According to DFT (r2SCAN), NaLaHf2O6 [P4/mmm] (remark: doubtful) has a directionally averaged hole effective mass (harmonic mean) of 1.607 m0.

At the DFT-PBEsol level, a two-dimensional structure of ZrPtSe₄ shows a VBM depth below vacuum of 5.54 eV.

According to MACE-MPA-0 (machine-learned potential), RbMgHBr₂ [No. 47] has an enthalpy of formation of -1.25 eV/atom.

At the DFT (r2SCAN) level, Sr₂TaPbO₆ [No. 123] (at 5 GPa) shows a density of electronic states g(E) within roughly 0.2 eV on either side of the Fermi level of 0.049 states/eV per atom.

At the DFT-PBEsol level, scheelite-type AgTcO₄ (at 3 GPa) shows a directionally averaged hole effective mass (harmonic mean) of 2.000 m0.

According to HSEsol, BaPbTiO₄ [No. 107] has a calculated bandgap of 2.75 eV.

At the DFT (r2SCAN) level, CrGe₉O₂₀ [No. 12] shows a largest local spin magnetic moment μ_spin of 2.100 μB.

As measured, Ni3Al (Cu3Au type, Pm-3m) at ambient pressure has a band gap of 0 eV (a metal, no gap). At the WC level, Ni3Al [Fm-3m] (at 3 GPa) shows a calculated bandgap of 0.00 eV.

According to DFT-PBEsol, NaBrF [No. 139] has a ρ_calc of 3.533 g cm⁻³, a mean nearest-neighbour distance of 2.292 Å, a length of lattice vector a of 3.501 Å, a c lattice constant of 18.69 Å and a mean Na-site bond distance (CN = 5) of 2.439 Å.

According to DFT (LDA), tetragonal RbTaO₃ (remark: without LO-TO splitting) has a top zone-centre optical mode of 515 cm⁻¹.

At the DFT-PBE level, delta-MoN [P63mc] shows a density of electronic states g(E) within roughly 0.4 eV on either side of the Fermi level of 0.403 states/eV per atom.

According to MACE-MPA-0 (machine-learned potential), Al₃Hf₂C₂N₃ [No. 44] has a lowest zone-center optical phonon frequency (negative if imaginary) of -98.46 cm⁻¹.

At the HSEsol level, SnSiO₄ [No. 44] shows a calculated bandgap of 4.64 eV.

According to DFT (r2SCAN), TlCu4S3 [P4/mmm] has a calculated bandgap of 0.00 eV.

According to MACE-MPA-0 (machine-learned potential), PbAl₂ZrO₆ [No. 121] has an enthalpy of formation of -2.69 eV/atom.

At the MACE-MPA-0 (machine-learned potential) level, CuAl5 [P-3m1] (-3% uniaxial strain along [0001]) shows a strain-induced change in total energy of 3.157 meV/atom and a uniaxial normal stress (compression negative) of -2.215 GPa.

At the DFT (r2SCAN) level, Ti₄PdPt₃Sn₄ [No. 215] (under +6.75% shear between [110] and [001]) shows a mean nearest-neighbour distance of 2.619 Å, a minimum first-shell distance around Ti of 2.598 Å and a distance from titanium to the furthest atom in its first coordination sphere of 2.796 Å.

At the optB88-vdW level, WMoSe2Te2 [P3m1] (remark: doubtful) shows an effective mass of electrons of 0.59 m0.

According to PBE+U, LiMnBiF₆ [No. 150] has a V/N of 14.4 A^3/atom.

According to DFT-PBE, RbPbI₂Br [No. 47] (input space group Pmmm, No. 47) (remark: doubtful: it includes the strain energy of another functional's geometry) has an enthalpy of formation of -1.14 eV/atom.

According to DFT (r2SCAN), V2H [C222] (-2.4% biaxial strain in the (100) plane, other dimensions held) has a mean nearest-neighbour distance of 1.742 Å, a minimum first-shell distance around V of 1.742 Å and a distance from vanadium to the furthest atom in its first coordination sphere of 1.742 Å.

According to DFT-PBE, Sn₄CuAu₃ [No. 164] ((0001) biaxial strain, ε = -2%) has a calculated bandgap of 0.00 eV.

According to DFT-PBE, lacunar spinel Mo₄GaSe₈ has a net magnetic moment μ of 0.07 Bohr magnetons per atom.

As measured, ZnTe (F-43m) has a band gap of 2.26 eV. At the PBE0@PBE level, ZnTe [No. 216] shows a calculated bandgap of 2.91 eV.

According to PBE+D3(BJ), WReS₄ [No. 187] has a density of electronic states g(E) within roughly 0.2 eV on either side of the Fermi level of 0.588 states/eV per atom.

At the vdW-DF-cx level, TiMoS2Se2 [P3m1] (-1% uniaxial strain along [1-100]) (remark: doubtful) shows a density of electronic states g(E) within roughly 0.2 eV on either side of the Fermi level of 0.213 states/eV per atom.

According to DFT (r2SCAN), Li6MoO6 [R-3] (remark: doubtful) has an effective mass of electrons of 1.70 m0.

According to MACE-MPA-0 (machine-learned potential), Ta₆PtAl [No. 200] (remark: without LO-TO splitting) has a top zone-centre optical mode of 167 cm⁻¹.

At the DFT-PBEsol level, PbCdS2 [P4/mmm] (on the lattice of SnCdS2) shows a C33 of 181.7 GPa, a C44 of 20.37 GPa, a Poisson's ratio (Hill) of 0.324, a longitudinal acoustic velocity (polycrystalline average) of 4.194 km/s, a vt (polycrystal) of 2.141 km/s and a Debye temperature derived from elastic moduli of 256.5 K.

According to DFT (LDA), a two-dimensional structure of Sb₂Te₃ (+2% in-plane uniaxial strain perpendicular to the shortest lattice vector) has an electron affinity (EA) of 4.30 eV.

When FeSe (P63/mmc) is measured, the volume is 17.02 Å³/atom (diffraction). At the DFT-PBE level, hexagonal FeSe [No. 194] shows a V/N of 15.9 A^3/atom.

In the lab, unstrained CsI (Pm-3m) shows a volume of 47.62 Å³/atom (diffraction). According to MACE-MPA-0 (machine-learned potential), B1 CsI ((001) biaxial strain, ε = -1.5%) has a V/N of 56.8 A^3/atom.